First-principles data

Al5As3Sb2 (Imm2), (010) surface, 10.4 Å film by PBEsol → ionisation energy 5.06 eV
Mg2GeSiN4(010) surface (Pmn2_1), 11.4 Å thick layer by r2SCAN+D3(BJ)-ATM → ionisation energy 4.53 eV
potassium calcium tin sulfide K2CaSn2S4 (C2/m), (010) facet, 4.0 Å thick layer by r2SCAN → ionisation energy 4.75 eV
KCN(010) surface (Cc), 4.4 Å thick layer by HSE12 → ionisation energy 7.98 eV
TlTaSe3 (Pnma), (010) surface, 5.4 Å film by PBEsol → ionisation energy 5.77 eV
sodium palladium chloride Na2PdCl6 (R-3), nanosheet, 1 monolayer by TASK → ionisation energy 8.36 eV
molybdenum nitride Mo2N3 (Cm), (010) facet, 12.8 Å thick layer by HSE06 → ionisation energy 4.20 eV
TlCrO2Cl2 (Pmm2), nanosheet, 1 monolayer by r2SCAN+rVV10 (remark: doubtful) → ionisation energy 6.87 eV
potassium rhodium fluoride KRhF6, (11-20) thin film, approximately 8 Å thick, with Br on the outermost F sites by PBEsol → ionisation energy 5.93 eV
MgPb2S2Se(11-20) surface (P3m1), 8.1 Å thick layer by HSE06 → ionisation energy 5.39 eV
calcium indium nitride Ca3InN3 (P6_3/m), (0001) facet, 12.5 Å thick layer by rMS-RPBEl → ionisation energy 3.77 eV
indium gallium arsenide InGaAs2 (Pmc2_1), (010) facet, 21.6 Å thick layer by PBEsol → ionisation energy 4.72 eV
BaGaGeH(11-20) surface (P3m1), 10.8 Å thick layer by MGGAC → ionisation energy 3.88 eV
tin sulfide SnS (P4/nmm), (100) facet, 10.4 Å thick layer by r2SCAN-L → ionisation energy 4.89 eV; vs experiment: SnS (orthorhombic (GeS-type, Pnma)): ionisation energy = 4.87 eV ((100) face, XPS secondary cut-off)
iron fluoride FeF2 (C2/m), (110) facet, 12.0 Å thick layer by r2SCAN (remark: not the ground state) → ionisation energy 4.24 eV
SrCO3(010) surface (P2_1/m), 5.1 Å thick layer by TPSS → ionisation energy 6.21 eV